Simulation summary

According to DFT-HSE06, cubic SrCaAuSb [F-43m] has an average volume per atom of 28.7 Å³ per atom. According to DFT-r2SCAN, tetragonal TiAlSe [P4/nmm] has an electronic density of states near the Fermi level (within about 0.2 eV) of 0.623 states/eV per atom, a modulus of rigidity (Hill average) of 47.96 GPa, a Young's modulus (Voigt–Reuss–Hill average) of 124.2 GPa, a C11 of 147.5 GPa, a C12 of 117.5 GPa and a C13 of 58.71 GPa. According to DFT-PBEsol, zinc-blende aluminum phosphide [F-43m] (shear strain of +4.5% between the [110] and [001] directions) has an ε(0) of 10.6. In the lab, unstrained AlP (zincblende, F-43m) shows a static permittivity of 9.8. According to DD-RSH-CAM, tetragonal Sr2ZnTe2F2 [P-4m2] (+3.6% (100) biaxial strain, out-of-plane dimension fixed) has a calculated energy band gap of 2.71 eV. According to TM, cubic NbRu2In [Fm-3m] has a heat of formation of -0.34 eV/atom. According to HSE06+BSE, monoclinic GeSnO4 [Cc] has a lowest direct exciton binding energy of 0.997 eV and a n_BSE(589 nm) of 1.831. According to PET-OMat-S (machine-learned potential), half-Heusler TiPtGe [F-43m] (at 6 GPa) has an isotropic average of the lattice thermal conductivity tensor at 300 K of 26.07 W/(m K) and a lattice thermal conductivity (κxx + κyy + κzz)/3 at 300 K with one isotope per element of 26.84 W/(m K). At the DFT-PBEsol level, trigonal MoAlN2 [P3m1] (remark: without LO-TO splitting) shows a highest-frequency Γ mode without LO–TO splitting of 733 cm-1. At the BLYP level, cubic MgPdCuGa [F-43m] shows a heat of formation of -0.42 eV/atom. According to PET-OMat-S (machine-learned potential), tetragonal ZrAlC2 [P4/mmm] has a C44 of 94.49 GPa, a Poisson's ratio from the Hill-averaged bulk and shear moduli of 0.251, a longitudinal sound velocity vl (polycrystalline) of 8.050 km/s, a S-wave velocity of the polycrystalline material of 4.639 km/s and a Debye characteristic temperature from elastic data of 674.8 K. At the DFT-r2SCAN level, trigonal RbScMnCl6 [P312] (remark: without LO-TO splitting) shows a highest-frequency Γ mode without LO–TO splitting of 317 cm-1. According to SevenNet-0+D3(BJ) (machine-learned potential), KRb3Sr4Bi4 [I4mm] (+2.4% biaxial strain in the (001) plane) (remark: doubtful: it relaxed to a cell whose proportions differ from the given one's by over 8%; without LO-TO splitting) has a highest-frequency Γ mode without LO–TO splitting of 107 cm-1. According to PET-MAD-S 1.6 (machine-learned potential), tetragonal ZrVSn [I4/mmm] has a compression modulus of 117 GPa. At the DFT-PBEsol level, cubic Na4Ba3SrAs4 [P-43m] (remark: doubtful) shows an ε(0) of 11.1. According to mBEEF, tetragonal Ti2W2Ru [I4/mmm] has an electronic density of states near the Fermi level (within about 0.2 eV) of 0.534 states/eV per atom. According to MACE-MPA-0 (machine-learned potential), trigonal Eu3Mg2Cu2P4 [P-3m1] has a softest optical mode frequency at q = 0 (negative if unstable) of 54.08 cm-1. According to DFT-r2SCAN, orthorhombic Cs2Pd2PtSe4 [Fmmm] (+1.5% (010) biaxial strain) has an average volume per atom of 30.2 Å³ per atom. According to DFT-PBEsol, tetragonal Ta2CoRu5 [I4/mmm] has an average volume per atom of 13.9 Å³ per atom. At the SevenNet-l3i5 (machine-learned potential) level, trigonal Ta2Ru3C2N3 [P3m1] shows a softest optical mode frequency at q = 0 (negative if unstable) of -86.35 cm-1. At the r²SCAN+rVV10 level, tetragonal calcium carbide [P4_2/mnm] shows a softest optical mode frequency at q = 0 (negative if unstable) of -85.69 cm-1. At the GLLB-SC level, zincblende magnesium telluride (under uniaxial strain of +2% in the [110] direction, other dimensions fixed) shows a calculated direct gap Eg,dir of 4.305 eV. In the lab, unstrained MgTe (F-43m) shows a band gap of 3.6 eV. At the r²SCAN+rVV10 level, ZrSnSe2Te2 [P3m1] shows a softest optical mode frequency at q = 0 (negative if unstable) of 21.07 cm-1. At the r²SCAN+D3(BJ)-ATM level, monoclinic Cs2CaCd2Se4 [C2/m] shows a heat of formation of -1.38 eV/atom. At the DFT-HSE06 level, Ti2PtAl3 [R-3m] (remark: doubtful: a missing or small moment may come from starting with too little spin, or none; without LO-TO splitting) shows a highest-frequency Γ mode without LO–TO splitting of 544 cm-1. At the PBE0 level, rhombohedral ScAlN2 [R-3m] shows a calculated energy band gap of 2.64 eV. According to DFT-r2SCAN, tetragonal AgZn2BO4 [I-42m] has an average volume per atom of 10.4 Å³ per atom. According to DFT-PBEsol, cubic LiTaIrIn [F-43m] has a C44 of 113.0 GPa, a Poisson's ratio from the Hill-averaged bulk and shear moduli of 0.301, a longitudinal sound velocity vl (polycrystalline) of 4.676 km/s, a S-wave velocity of the polycrystalline material of 2.495 km/s and a Debye characteristic temperature from elastic data of 332.7 K. According to r²SCAN+D3(BJ), chalcopyrite-type CuPN2 (-0.8% (110) biaxial strain) (remark: without LO-TO splitting) has a highest-frequency Γ mode without LO–TO splitting of 1039 cm-1. At the HISS level, tetragonal MgTi2Rh3 [P4/mmm] shows an electronic density of states near the Fermi level (within about 0.2 eV) of 0.468 states/eV per atom. At the PET-OMat-S (machine-learned potential) level, monoclinic KNaGe2H6 [Pm] (remark: doubtful: it relaxed to a cell whose proportions differ from the given one's by over 8%) shows a heat of formation of -0.10 eV/atom. At the PET-OMat-S (machine-learned potential) level, RbNaSe [P4/nmm] shows an average volume per atom of 32.1 Å³ per atom. At the DFT-r2SCAN level, monoclinic Cs3RbAu2As2 [Pm] shows a heat of formation of -0.62 eV/atom.